Crystal  Symmetry  System  measured  Method  Calculated energy gap [eV]
lithium nitrate (LiNO3)  R-3c, rhombohedral  +0.5% uniaxial strain along [1-100]  -  SCAN  3.52
Hf3Co2Ti2Si5  Pmm2, orthorhombic  -  -  r2SCAN meta-GGA  0.00
Al7As4Sb3  R3  +0.8% uniaxial strain along [0001]  Al7As4Sb3 (alloy, F-43m): band gap 1.64 eV (film, photocurrent spectrum)  HSE06 hybrid DFT  1.85
Pd3Si4  R-3m, rhombohedral  -2.4% biaxial strain in the (0001) plane  -  r2SCAN meta-GGA  0.00
InYAl2N4  P3m1, trigonal  -  -  GW (G0W0 from HSE06)  2.69
ordered SnSe0.75S0.25  C2, monoclinic  -  SnSe0.75S0.25 (alloy, Pnma): band gap 0.94 eV (300 K)  revTPSS  0.00
BaAgNaSe2  Cmme  -  -  HSE12+SOC  2.16
PbGe3Te4  Pm  -  -  r2SCANh  1.06
Y2Co4In3  P-3m1, trigonal  -  -  DFT (PBEsol)  0.00
MnNiGe  P63/mmc, hexagonal  spins 90° spiral  -  WC  0.00
In3B2N5  C2/m, monoclinic  -  -  r2SCAN meta-GGA  0.00
La2Ru2CPb2  C2/m, monoclinic  at 2 GPa  -  TASK  0.00
ZrP2O6Cl2  P-3m1, trigonal  -  -  DD-RSH-CAM  7.54
VWMoMn  P4/nmm, tetragonal  -  -  r2SCAN meta-GGA  0.00
MgLuCu2  Cmcm, orthorhombic  -  -  r2SCAN-L  0.00
CrB-type vanadium monoboride  -  -1.5% uniaxial strain along [100]  unstrained VB (Cmcm): band gap 0 eV (metallic, no gap)  SCAN+rVV10  0.00